[r2SCAN+U] V₇(BO₃)₈ (space group P1): mean atomic volume = 9.2 Å³/atom
[DFT (r2SCAN)] CaBi₄O₉ (space group P2/c): mean atomic volume = 14.7 Å³/atom
[DFT (r2SCAN)] La₅Si₃O₁₃ (space group P6₃/m): mean atomic volume = 14.2 Å³/atom
[DFT (r2SCAN)] Hf₅Nb₁₃Sn₈C₁₂ (space group P2/m), non-spin-polarized: mean atomic volume = 15.2 Å³/atom
[hybrid DFT (HSE06)] LaYI2Cl4 (space group R32): mean atomic volume = 46.1 Å³/atom
[r2SCAN+rVV10] RbHTe₂O₆F₂ (space group P1): mean atomic volume = 15.7 Å³/atom
[r2SCAN+rVV10] KTlIn2Se4 (space group P4/mcc): mean atomic volume = 27.9 Å³/atom
[DFT (r2SCAN)] HfNbO₄ (space group C2/c): mean atomic volume = 11.1 Å³/atom
[DFT (r2SCAN)] Cs₂Mn₂ZnAlAs₄ (space group C222): mean atomic volume = 26.6 Å³/atom
[r2SCAN+rVV10] NaCu₂Ga₃ (space group P4/nmm): mean atomic volume = 18.5 Å³/atom
[DFT (r2SCAN)] RbCaAgSnO4 (space group P21/m): mean atomic volume = 15.6 Å³/atom
[DFT (r2SCAN)] bixbyite-type samarium oxide: mean atomic volume = 16.3 Å³/atom [expt.: volume 16.25 Å³/atom (diffraction)]